Calculated properties

At the PBEsol level, Ti5NiSb2 in I4/mcm shows a volume of 16.7 Å³ per atom.
At the PBEsol level, Ti15Mo6Al7 in R-3 shows a volume of 15.6 Å³ per atom.
According to r2SCAN, hexagonal copper oxide (Cu4O) in P6_3/mmc, hexagonal has a volume of 10.7 Å³ per atom.
According to r2SCAN, monoclinic CaCuMgVSe4 in P2_1/m, monoclinic has a volume of 22.2 Å³ per atom.
According to r2SCAN+rVV10, cubic lithium gold telluride (LiAuTe) in F-43m, cubic has a volume of 22.0 Å³ per atom.
According to r2SCAN, half-Heusler ScPdBi in F-43m, cubic has a volume of 22.6 Å³ per atom.
According to r2SCAN+rVV10, monoclinic copper gold tantalum selenide (CuAuTa2Se5) in Pm, monoclinic has a volume of 22.2 Å³ per atom.
At the r2SCAN+rVV10 level, hexagonal copper vanadium sulfide (Cu2VS2) in P6_3/mmc, hexagonal shows a volume of 13.9 Å³ per atom.
At the r2SCAN+U level, AlMo(BO3)2 in R-3 shows a volume of 9.0 Å³ per atom.
According to r2SCAN, orthorhombic calcium zinc uranium oxide (CaZnUO5) in Pmmn, orthorhombic has a volume of 12.7 Å³ per atom.
According to r2SCAN+rVV10, tetragonal CdIn2GeAs4 in I-42m, tetragonal has a volume of 26.5 Å³ per atom.
According to r2SCAN, KBaNiIrO6 in C2/m has a volume of 13.4 Å³ per atom.
According to r2SCAN+rVV10, hexagonal YPSe3 in P6_3/m, hexagonal has a volume of 21.1 Å³ per atom.
At the r2SCAN+rVV10 level, Al2SnO5 in P21/c shows a volume of 9.7 Å³ per atom.
At the r2SCAN level, tetragonal tantalum gallium germanide (TaGa2Ge2) in P4_2/m, tetragonal shows a volume of 16.3 Å³ per atom.
According to r2SCAN, hexagonal Mg3BN3 has a volume of 12.4 Å³ per atom. Experiment gives it a volume of 12.46 Å³/atom (diffraction).
At the r2SCAN+rVV10 level, Ni2GeS4 in Pnma shows a volume of 17.2 Å³ per atom.
According to r2SCAN+rVV10, tetragonal tantalum bismuth oxide (Ta2Bi2O) in P-42_1m, tetragonal has a volume of 23.0 Å³ per atom.
At the r2SCAN+rVV10 level, tetragonal Si3N4 in I-42m, tetragonal shows a volume of 10.1 Å³ per atom. In the lab, Si3N4 (P63/m) shows a volume of 10.42 Å³/atom (diffraction).
At the r2SCAN level, LiSm2YTe5 in C2/c shows a volume of 33.6 Å³ per atom.
At the r2SCAN level, cubic cobalt sulfide (CoS) in F-43m, cubic (spin polarization neglected) shows a volume of 14.9 Å³ per atom. As measured, CoS (P63/mmc) has a volume of 12.66 Å³/atom (diffraction).
According to r2SCAN, hexagonal copper tantalum oxide (Cu3Ta7O19) in P6_3/m, hexagonal has a volume of 11.7 Å³ per atom.
At the r2SCAN level, monoclinic magnesium indium zirconium nitride (MgInZrN3) in P2_1, monoclinic shows a volume of 14.6 Å³ per atom.
According to r2SCAN+rVV10, tetragonal CuInXeBr4 in I-4, tetragonal has a volume of 34.1 Å³ per atom.
According to r2SCAN, rhombohedral calcium nickel nitride (CaNi5N4) in R-3m, rhombohedral has a volume of 10.7 Å³ per atom.
At the r2SCAN+rVV10 level, orthorhombic Al2SeF4 in Fmmm, orthorhombic shows a volume of 15.7 Å³ per atom.
According to r2SCAN, rhombohedral yttrium scandium oxide (YScO2) in R-3m, rhombohedral has a volume of 12.5 Å³ per atom.
At the r2SCAN level, 9R-BaRuO3 shows a volume of 13.8 Å³ per atom. Experimentally, it has a volume of 13.78 Å³/atom (diffraction).
At the r2SCAN+rVV10 level, Cu2SiO3(SeO3) in P-1 shows a volume of 12.8 Å³ per atom.
At the r2SCAN+rVV10 level, monoclinic copper tantalum fluoride (CuTaF8) in P2_1/c, monoclinic shows a volume of 12.2 Å³ per atom.
At the r2SCAN level, orthorhombic strontium nickel silicide (SrNi5Si3) in Cmcm, orthorhombic shows a volume of 14.0 Å³ per atom.
According to r2SCAN+rVV10, trigonal Ga2GeSb in P3m1, trigonal has a volume of 25.2 Å³ per atom.